Simulation summary

| formula | space group | case | method | remark | result | experiment |
|---|---|---|---|---|---|---|
| Cu6Fe2SnS8 | P-4m2 | +3% biaxial strain in the (001) plane | PET-OMat-S (machine-learned potential) | not the ground state | strain energy per atom 9.220 meV atom⁻¹; direction-averaged in-plane stress σip (positive for tension) 2.809 GPa | - |
| Al2Te3 | I4_1md | - | MACE-MPA-0 (machine-learned potential) | - | elastic constant C44 11.50 GPa; Hill-averaged Poisson ratio 0.274; longitudinal wave velocity of the polycrystalline aggregate 2.763 km s⁻¹; vt (polycrystal) 1.542 km s⁻¹; θD from the mean sound velocity 154.4 K | - |
| Ti2SSe3 | P2_1/m | - | LDA | doubtful: it includes the strain energy of another functional's geometry | energy relative to the Pmm2 ordering -6.585 meV atom⁻¹ | - |
| D88 Mn5Ge3 | - | -2.4% equibiaxial strain in (0001) | PBEsol | - | total magnetic moment per atom 1.47 μB/atom | Mn5Ge3 (P63/mcm): net moment 1.62 μB/atom (on a bulk sample) |
| SrPdNi4 | P-6m2 | - | OFR2 | - | total magnetic moment per atom 0.38 μB/atom | - |
| Ag3TlGa2S6 | I-4 | lattice parameters set to Ag3TlGa2Se6 values | PET-OMAD-S (machine-learned potential) | - | Voigt–Reuss–Hill shear modulus 19.40 GPa; Hill-averaged Young's modulus 47.83 GPa; elastic constant C11 47.45 GPa; elastic constant C12 19.62 GPa; elastic constant C13 21.75 GPa; elastic constant C33 47.57 GPa | - |
| Ag4Al5 | P-1 | - | HSE12s+SOC | - | theoretical energy band gap 0.00 eV | - |
| NbSn2S2Se4 | P3m1 | - | BEEF-vdW | - | volume per atom 25.4 A^3/atom | - |
| RaSnH6 | R-3 | - | HSE06 | - | theoretical energy band gap 2.38 eV | - |
| Ga8P4As3Sb | P3m1 | - | GFN1-xTB (tight binding) | without LO-TO splitting | ω_max(Γ) 344 cm⁻¹ | - |
| Cu2HgSiS2Te2 | Fmm2 | - | r²SCAN | - | volume per atom 23.6 A^3/atom | - |
| Ni3In | P6_3/mmc | - | PBEsol | - | volume per atom 12.5 A^3/atom | - |
| HfTaMoS6 | R3 | - | mBEEF | - | highest spin magnetic moment among all atomic sites 2.135 μ_B | - |
| WTi2Al3 | Amm2 | -1.2% uniaxial strain along [001] | r²SCAN | - | cell parameter a 4.024 Å; b-axis length 3.791 Å; lattice constant c 12.27 Å; mass density 6.400 g/cc; average nearest-neighbor distance ⟨dNN⟩ 2.754 Å; shortest W nearest-neighbour distance 2.739 Å | - |
| Mo4AuGeC2 | P-6m2 | - | SevenNet-0 (machine-learned potential) | - | elastic constant C44 53.48 GPa; Hill-averaged Poisson ratio 0.335; longitudinal wave velocity of the polycrystalline aggregate 4.815 km s⁻¹; vt (polycrystal) 2.399 km s⁻¹; θD from the mean sound velocity 335.1 K | - |
| VMoF6 | I4/mmm | - | PBEsol | - | spin polarization around the Fermi energy 98.45 %; highest spin magnetic moment among all atomic sites 2.181 μ_B | - |
| Pt3Cu2 | R-3m | - | LDA | doubtful: it includes the strain energy of another functional's geometry | formation energy -0.03 eV atom⁻¹ | - |
| VSe | P6_3/mmc | -1% equibiaxial strain in (0001) | r²SCAN | not the ground state | volume per atom 19.0 A^3/atom | unstrained VSe (P63/mmc): volume 16.59 Å³/atom (diffraction) |
| NaSc2SbO6 | R3 | - | SevenNet-0 (machine-learned potential) | without LO-TO splitting | ω_max(Γ) 653 cm⁻¹ | - |
| K2TaNbO6 | Cm | uniaxially strained by +1% along [001] | HSE06 | - | theoretical smallest valence-to-conduction band gap at the same k-point 3.912 eV | - |
| Zn2Hg2Se3S | Pm | - | SevenNet-0 (machine-learned potential) | without LO-TO splitting | ω_max(Γ) 261 cm⁻¹ | - |
| rocksalt ZnTe | - | - | PBEsol | - | incompressibility 65 GPa | ZnTe (zincblende, F-43m): bulk modulus 51 GPa |
| VMnCoPt | Pmmm | - | PBEsol | doubtful | volume per atom 12.1 A^3/atom | - |
| C2H8FN4O4P | Cc | under an applied pressure of 4.5 GPa | r²SCAN+D3(BJ) | - | volume per atom 7.7 A^3/atom | C2H8FN4O4P (Cc) at ambient pressure: volume 9.40 Å³/atom (120 K, diffraction) |
| Ti3MoRu3Co | P4mm | +1% equibiaxial strain in (100) | r²SCAN | - | DOS near EF (about ±0.2 eV) 0.425 states/eV per atom; spin polarization around the Fermi energy 6.85 %; highest spin magnetic moment among all atomic sites 1.691 μ_B | - |
| BeCd3S4 | I-42m | - | r²SCAN | - | volume per atom 22.1 A^3/atom | - |
| YCuO3 | Pm-3m | - | PBEsol | - | incompressibility 203 GPa | - |
| MoV2N | P4/nmm | - | HSE06 | - | DOS near EF (about ±0.2 eV) 0.356 states/eV per atom; Voigt–Reuss–Hill shear modulus 119.7 GPa; Hill-averaged Young's modulus 314.9 GPa; elastic constant C11 521.0 GPa; elastic constant C12 173.0 GPa; elastic constant C13 179.6 GPa | - |
| C10H6O6 | C2/c | under an applied pressure of 1.5 GPa | GW (G0W0@HSE06) | - | theoretical energy band gap 4.84 eV | - |
| LiAgIn2Se4 | I-4 | +1% equibiaxial strain in (100) | PBEsol | - | directionally averaged hole effective mass (harmonic mean) 0.281 m0; strain energy per atom 0.630 meV atom⁻¹; direction-averaged in-plane stress σip (positive for tension) 0.378 GPa | - |
| Pd4CuAu | C2/m | - | optB86b-vdW | - | DOS near EF (about ±0.2 eV) 1.382 states/eV per atom | - |
| C6H18Cr2N12 | R-3 | under an applied pressure of 2 GPa | HSE06 | - | theoretical energy band gap 4.52 eV | - |